r²SCAN run on Cu3Ag in Imma finished: σ_abs/V for a small spherical nanoparticle in water at λ = 400–700 nm = 31 μm²/μm³, σ_abs/V for a small spherical nanoparticle in water at λ = 700–1350 nm = 0.80 μm²/μm³
r²SCAN run on trigonal Pd7Pt4Cu in No. 164 finished: plasma frequency = 6.34 eV, Fermi-surface rms average of vF = 3.88 ×10⁵ m/s, product of resistivity and mean free path = 6.09 ×10⁻¹⁶ Ω m², lowest plasma frequency ωp = 4.83 eV, highest plasma frequency ωp in any direction = 6.98 eV, ρλ along the most favorable axis = 4.93 ×10⁻¹⁶ Ω m²
GW (G₀W₀@r²SCAN) run on TeO3 in C2/m finished: calculated energy band gap = 4.77 eV; vs observed: TeO3 (R-3c): optical gap = 3.1 eV (at an unstated temperature, by diffuse reflectance)
r²SCAN+rVV10 run on monoclinic Rb3LuP2S8 in No. 4 finished: formation enthalpy = -1.24 eV/atom
r²SCAN shifted to the HSE06 gap run on monoclinic RbNpN2 in No. 12 finished: long-wavelength limit of the optical refractive index n∞ = 2.31, ion-clamped dielectric constant = 5.36, real part of the complex refractive index at 589 nm = 2.58, optical birefringence (λ → ∞) = 0.655, birefringence value (Δn) at λ = 589 nm = 1.002, direct absorption edge (α = 1 μm⁻¹) = 2.13 eV
r²SCAN+rVV10 run on monoclinic C6H6AgLiN4 in No. 14 finished: principal component of the electric field gradient at the lithium site = 0.088 ×10²¹ V/m², Li quadrupolar asymmetry parameter ηQ = 0.44, magnitude of the Li quadrupole coupling constant = 0.085 MHz, Li NQR frequency ν_NQR (highest line) = 0.044 MHz, principal component of the electric field gradient at the silver site = -33.5 ×10²¹ V/m², Ag quadrupolar asymmetry parameter ηQ = 0.11
r²SCAN+rVV10 run on cubic Rb2NaCmBr6 in No. 225 finished: 4p orbital population per Rb atom (occupied states) = 6.0, occupied Rb 4p band center relative to the valence band maximum = -9.70 eV, Cm 6d PDOS per atom integrated over occupied states = 1.9, Cm 5f PDOS per atom integrated over occupied states = 7.1, ε_5f − E_VBM (Cm, occupied states) = -1.55 eV, 4p orbital population per Br atom (occupied states) = 5.5
r²SCAN run on AgCoSe2 in P21/m finished: interband absorption edge = 0.87 eV, solar-weighted absorptance of an optically thick sample = 58 %, T_vis of a 10 nm film = 28 %, hyperbolic bandwidth = 0.00 eV, mean ε2 over 800–2500 nm (interband only, no Drude term) = 5.4